formula & symmetry & experiment & method & remark & result \\
\hline
indium gallium aluminum phosphide (InGa$_4$AlP$_6$) & No. 156 & - & PET-MAD-S 1.6 (machine-learned potential) & - & shear modulus (Hill average) 45.06 GPa; Young's modulus (Hill average) 113.1 GPa; elastic constant C11 141.2 GPa; elastic constant C12 51.46 GPa; elastic constant C13 33.23 GPa; elastic constant C33 173.1 GPa \\
HfSi$_4$C$_5$ & No. 156 & - & GFN1-xTB (tight binding) & - & shear modulus (Hill average) 45.05 GPa; Young's modulus (Hill average) 124.2 GPa; elastic constant C11 330.9 GPa; elastic constant C12 105.8 GPa; elastic constant C13 79.68 GPa \\
Zr4CN3 & Pm-3m & - & PET-OMat-S (machine-learned potential) & - & shear modulus (Hill average) 149.1 GPa; Young's modulus (Hill average) 369.6 GPa; elastic constant C11 487.4 GPa; elastic constant C12 110.7 GPa; elastic constant C44 127.5 GPa; Poisson's ratio (Hill average) 0.239 \\
CdZn5Se3Te3 & P3m1 & - & PET-OMAD-S+D3(BJ) (machine-learned potential) & - & shear modulus (Hill average) 21.20 GPa; Young's modulus (Hill average) 56.58 GPa; elastic constant C11 84.08 GPa; elastic constant C12 44.36 GPa; elastic constant C13 36.32 GPa; elastic constant C33 112.2 GPa \\
B2 MgSc & - & - & CHGNet 0.3.0 (machine-learned potential) & - & shear modulus (Hill average) 7.21 GPa; Young's modulus (Hill average) 20.11 GPa; elastic constant C11 36.93 GPa; elastic constant C12 29.35 GPa; elastic constant C44 11.07 GPa; Poisson's ratio (Hill average) 0.395 \\
Nb-Mo compound NbMo$_3$ & No. 166 & - & PET-OMAD-S (machine-learned potential) & - & shear modulus (Hill average) 81.04 GPa; Young's modulus (Hill average) 218.0 GPa; elastic constant C11 337.9 GPa; elastic constant C12 172.4 GPa; elastic constant C13 193.0 GPa; elastic constant C33 312.8 GPa \\
ordered Sn$_{0.375}$Ge$_{0.375}$Si$_{0.25}$ & No. 156 & - & GFN1-xTB (tight binding) & - & shear modulus (Hill average) 23.70 GPa; Young's modulus (Hill average) 63.30 GPa; elastic constant C11 94.34 GPa; elastic constant C12 48.24 GPa; elastic constant C13 43.74 GPa; elastic constant C33 119.5 GPa \\
lead zirconium ruthenium oxide (Pb$_2$ZrRuO$_6$) & No. 12 & - & SevenNet-0 (machine-learned potential) & - & shear modulus (Hill average) 56.65 GPa; Young's modulus (Hill average) 152.2 GPa; Poisson's ratio (Hill average) 0.343; longitudinal speed of sound in a polycrystal 5.252 km/s; transverse speed of sound in a polycrystal 2.567 km/s; elastic Debye temperature 359.9 K \\
FeCoB2 & I-4m2 & - & MACE-MPA-0 (machine-learned potential) & - & shear modulus (Hill average) 144.2 GPa; Young's modulus (Hill average) 360.7 GPa; elastic constant C11 337.3 GPa; elastic constant C12 205.3 GPa; elastic constant C13 163.7 GPa; elastic constant C33 439.4 GPa \\
NaAuSe & P63/mmc & - & PET-MAD-S 1.6 (machine-learned potential) & doubtful: the cell is unstable against strain in DFT & shear modulus (Hill average) 12.05 GPa; Young's modulus (Hill average) 32.92 GPa; elastic constant C11 101.4 GPa; elastic constant C12 78.46 GPa; elastic constant C13 14.31 GPa; elastic constant C33 36.56 GPa \\
NbSiC$_2$ & No. 156 & - & PET-OMat-S (machine-learned potential) & - & shear modulus (Hill average) 47.62 GPa; Young's modulus (Hill average) 131.7 GPa; elastic constant C11 312.9 GPa; elastic constant C12 106.7 GPa; elastic constant C13 120.5 GPa; elastic constant C33 368.1 GPa \\
trigonal LiNbO$_3$ & - & shear modulus 66.86 GPa (trigonal, single crystal, 298 K, Hill average of single-crystal constants, adiabatic, ultrasonic pulse), Young's modulus 170 GPa, C11 203 GPa (single crystal, constant field), C12 55 GPa (single crystal, 298 K), C13 75 GPa (trigonal, single crystal, 293 K, ultrasonic) & LDA & - & shear modulus (Hill average) 76.57 GPa; Young's modulus (Hill average) 191.3 GPa; elastic constant C11 220.1 GPa; elastic constant C12 65.27 GPa; elastic constant C13 81.86 GPa \\
BN & No. 187 & BN (phase not stated): Young's modulus 33.8 GPa (ceramic, 298 K, perpendicular to grain); BN (zincblende, F-43m): shear modulus 399 GPa (single crystal, Brillouin scattering) & LDA & - & shear modulus (Hill average) 101.2 GPa; Young's modulus (Hill average) 247.8 GPa; elastic constant C11 942.9 GPa; elastic constant C12 230.4 GPa; elastic constant C13 0.63 GPa \\
HfZrSiGe & No. 6 & - & MACE-MPA-0 (machine-learned potential) & - & shear modulus (Hill average) 92.36 GPa; Young's modulus (Hill average) 227.3 GPa \\
ordered Ir$_2$Ge$_{0.5}$Si$_{0.5}$ & No. 166 & - & PET-OMat-S (machine-learned potential) & - & shear modulus (Hill average) 34.70 GPa; Young's modulus (Hill average) 99.15 GPa; Poisson's ratio (Hill average) 0.429; longitudinal speed of sound in a polycrystal 4.256 km/s; transverse speed of sound in a polycrystal 1.502 km/s; elastic Debye temperature 203.2 K \\
Ge$_5$Si$_7$ & No. 25 & - & PET-OMAD-S (machine-learned potential) & - & shear modulus (Hill average) 46.36 GPa; Young's modulus (Hill average) 116.2 GPa \\